crystal; symmetry; system; experimental value; method; remark; calculated VBM–CBM gap [eV]
Sm4GaSbS9; Aea2; on the r2SCAN structure; optical gap = 2.23 eV (orthorhombic); mBJ; 4f levels left out; 2.89
SrBi2O6; P-31m, trigonal; using the r²SCAN-relaxed structure; optical gap = 1.93 eV (diffuse reflectance); HLE17; -; 1.69
In4(P2S6)3; P21/c, monoclinic; -; -; HSE06; -; 2.55
lithium yttrium tetrafluoride; I41/a, tetragonal; -; band gap = 10.48 eV; r²SCAN+rVV10; -; 8.89
lanthanum copper oxytelluride; P4/nmm, tetragonal; -; band gap = 2.4 eV (powder, optical measurement); HSE06; -; 2.29
KSbSe2; P-1; on the r2SCAN+rVV10 structure; -; HISS; -; 2.31
CdI2-type hafnium(IV) telluride; -; -; -; r²SCANh; -; 0.32
tetragonal cadmium diphosphide; -; -; band gap = 2.02 eV (single crystal, 293 K); HSE06; -; 2.15
Rh2S3; Pbcn; -; band gap = 0.8 eV (300 K, thermal activation); revPBE; -; 0.19
zircon-type yttrium orthoarsenate; I41/amd, tetragonal; using the r²SCAN-relaxed structure; -; HSE06 with spin-orbit coupling; -; 6.11
orthorhombic lanthanum scandium oxide; -; using the r²SCAN-relaxed structure; band gap = 6.0 eV (onset of optical conductivity); G₀W₀@r²SCAN; -; 6.98
rock salt burnt lime; Fm-3m, cubic; using the r²SCAN-relaxed structure; band gap = 6.9 eV (direct, optical); HSE06 with spin-orbit coupling; -; 5.30